Computed values

formula  symmetry  system  experiment  functional  computed maximum gap around the Fermi energy [eV]  computed highest occupied to lowest unoccupied eigenvalue gap [eV]
wolframite-type magnesium molybdate  -  Ru_{Mg}, 1 in 4  MgMoO4 (C2/m): optical gap = 4.97 eV (the energy at which the edge's Urbach tails converge, from 100 to 500 K, by optical absorption, on a single crystal)  WC  1.456  0.535
Li3BrI2  Imm2  Se substituting for I, 1 in 18  -  r2SCAN  3.728  0.943